Simulation summary

r2SCAN+SOC predicts that Cu2Sn3 in P-3m1 has a mean atomic volume of 21.1 A^3/atom. DFT (r2SCAN) gives half-Heusler LiZnAs in F-43m (pressurized to 3 GPa) a mean atomic volume of 16.4 A^3/atom. DFT-PBEsol gives CoSnCl6 in R-3 a mean atomic volume of 22.1 A^3/atom. hybrid DFT (HSE06) predicts that TiNbRu3Al in Amm2 has a mean atomic volume of 14.4 A^3/atom. hybrid DFT (HSE06) gives Au2Ag2SnSb in I4mm a mean atomic volume of 20.6 A^3/atom. DFT-PBEsol gives Zn4SnSSe4 in R3m a mean atomic volume of 19.2 A^3/atom. DFT (r2SCAN) predicts that LiGaH in R-3m (remark: doubtful) has a mean atomic volume of 13.8 A^3/atom. hybrid DFT (HSE06) gives Sc2Co3Ga in R-3m (pressurized to 10 GPa) a mean atomic volume of 13.1 A^3/atom. DFT (LDA) gives GaAl3P3Sb in Cm (-2% uniaxial strain along [010]) a mean atomic volume of 21.6 A^3/atom. DFT (r2SCAN) gives SiGe4C in P3m1 (pressurized to 1.5 GPa) a mean atomic volume of 18.4 A^3/atom. Experiment gives BeO (P42/mnm) a volume of 6.97 Å³/atom (diffraction). r2SCAN+rVV10 predicts that BeO in P4_2/mnm has a mean atomic volume of 7.1 A^3/atom. hybrid DFT (HSE06) predicts that Ni4Zn3Al in I4/mmm (at 2.5 GPa) has a mean atomic volume of 11.6 A^3/atom. DFT (r2SCAN) gives Ni4Au in R-3m (pressurized to 2 GPa) a mean atomic volume of 12.1 A^3/atom. N12 predicts that AgPbBi in C2/m has a mean atomic volume of 28.3 A^3/atom. DFT-PBEsol gives SnCSi in Imm2 (+2.4% equibiaxial strain in (001)) a mean atomic volume of 17.4 A^3/atom. PET-MAD-S 1.6+D3(BJ) (machine-learned potential) predicts that Sr2SeTe in R3m has a mean atomic volume of 45.3 A^3/atom. DFT (LDA) predicts that HfZrN2O in I4mm has a mean atomic volume of 16.9 A^3/atom. PET-OMat-S (machine-learned potential) gives MgCd2HgTe4 in P2/m a mean atomic volume of 29.0 A^3/atom. In the lab, ZnSiO3 (C2/c) shows a volume of 11.05 Å³/atom (diffraction). PET-MAD-S 1.6 (machine-learned potential) gives ZnSiO3 ilmenite a mean atomic volume of 8.9 A^3/atom. DFT (LDA) predicts that Ag2Ga2GeO6 in C2/m (at 9 GPa) has a mean atomic volume of 11.3 A^3/atom. DFT-PBEsol predicts that InFeB2O6 in R-3 (uniaxial strain ε = +2% along [11-20]) (remark: not the ground state) has a mean atomic volume of 9.8 A^3/atom. DFT (LDA) gives HfZr3Ru4Sb4 in P-43m a mean atomic volume of 20.1 A^3/atom. r2SCAN+SOC predicts that Ga2AlBP4 in P3m1 has a mean atomic volume of 18.2 A^3/atom. mBEEF predicts that CdIn2SiN4 in I-42m has a mean atomic volume of 13.7 A^3/atom. DFT (LDA) predicts that Pb2Ti3O8 in C2/m (+1% equibiaxial strain in (010)) has a mean atomic volume of 13.2 A^3/atom. In experiments on CdAl2S4 (I-4), the volume is 22.82 Å³/atom (diffraction). hybrid DFT (HSE06) gives CdAl2S4 in I4/m a mean atomic volume of 23.5 A^3/atom. Experimentally, unstrained BaSiF6 (R-3m) has a volume of 13.08 Å³/atom (diffraction). DFT-PBEsol predicts that BaSiF6 in Fm-3m (+4.5% biaxial strain in the (001) plane) has a mean atomic volume of 21.0 A^3/atom. PET-OMAD-S (machine-learned potential) predicts that NbRh2Zn in I4/mmm has a mean atomic volume of 14.3 A^3/atom. r2SCAN+D3(BJ) predicts that ZrMoS4 in Pm has a mean atomic volume of 19.8 A^3/atom. GAM gives Ba4Si2SeS7 in P1 a mean atomic volume of 29.2 A^3/atom. DFT-PBEsol predicts that MgY3Ga2 in P4/mmm has a mean atomic volume of 23.3 A^3/atom. rev-vdW-DF2 gives In2AlGaP2Sb2 in Pm a mean atomic volume of 27.5 A^3/atom.